First-principles data

With HSE06+D3, we obtain for C<sub>8</sub>H<sub>12</sub>N<sub>4</sub> (P-1) (+1.2% strain applied along the [001] axis) a theoretical direct band gap of 4.925 eV.

Calculations on MgLa2TiO6 (R-3) with RS-DDH yield a theoretical direct band gap of 5.309 eV.

With r2SCAN+D3(BJ), we obtain for selenium (Se) (C222<sub>1</sub>) (+1% uniaxial deformation along [100], cell otherwise fixed) (remark: doubtful: it relaxed to a cell whose proportions differ from the given one's by over 8%) a theoretical direct band gap of 1.694 eV. Experimentally, unstrained Se (P3221) has a smallest direct gap of 1.95 eV (at an unstated temperature).

Calculations on anatase-type ZrO2 (I41/amd) with HSE06 yield a theoretical direct band gap of 5.825 eV and an energy per atom referenced to the Pbcn structure of -16.42 meV per atom. Experimentally, ZrO2 (monoclinic, P21/c) has a smallest direct gap of 5.3 eV (electron energy loss spectroscopy).

Calculations on NaCu2VS4 (P-42m) (+2.4% uniaxial strain along [110]) with HSE06 yield a theoretical direct band gap of 2.194 eV, a total energy per atom referenced to zero strain of 1.627 meV per atom and a stress along the uniaxial loading direction (positive for tension) of 0.968 GPa.

Calculations on ordered MgTe<sub>0.375</sub>Se<sub>0.625</sub> (Cm) with LDA yield a theoretical direct band gap of 1.693 eV.

With r2SCAN, we obtain for Mn<sub>6</sub>STe<sub>5</sub> (R3) a theoretical direct band gap of 1.105 eV.

Calculations on calcium carbide (CaC<sub>2</sub>) (P-1) with GW (G0W0@PBE) yield a theoretical direct band gap of 4.328 eV.

With rVV10, we obtain for C17H13F3O5S (P-1) (at 2 GPa) a theoretical direct band gap of 1.582 eV.

With evGW0@PBEsol, we obtain for AlSiTe<sub>3</sub> (C2/m) (using the InSiTe<sub>3</sub> cell parameters) a theoretical direct band gap of 1.885 eV.

With HSE06, we obtain for ordered Si<sub>0.75</sub>Ge<sub>0.25</sub>C (Amm2) (12 GPa) a theoretical direct band gap of 3.560 eV.

Calculations on AgGaSe<sub>3</sub>Zn (Cm) (+1% strain applied along the [010] axis) with HSEsol yield a theoretical direct band gap of 0.988 eV.

With HSE03, we obtain for BaMg<sub>2</sub>O<sub>8</sub>P<sub>2</sub> (P-3) a theoretical direct band gap of 6.399 eV.

With MS2, we obtain for lead metaantimonate (PbSb<sub>2</sub>O<sub>6</sub>) (P-31m) (5 GPa) a theoretical direct band gap of 2.481 eV.

Calculations on Li2AgAsSeS3 (Cm) with HSE06 yield a theoretical direct band gap of 2.787 eV.

Calculations on Al<sub>2</sub>Cu<sub>3</sub>GaSe<sub>6</sub> (C2) (using the Cu<sub>3</sub>Al<sub>2</sub>InSe<sub>6</sub> cell parameters) with r2SCAN+D3(BJ) (remark: doubtful: the cells may differ in a second way, such as a distortion that only some of them made, so their differences needn't come from the stated change) yield a theoretical direct band gap of 1.012 eV.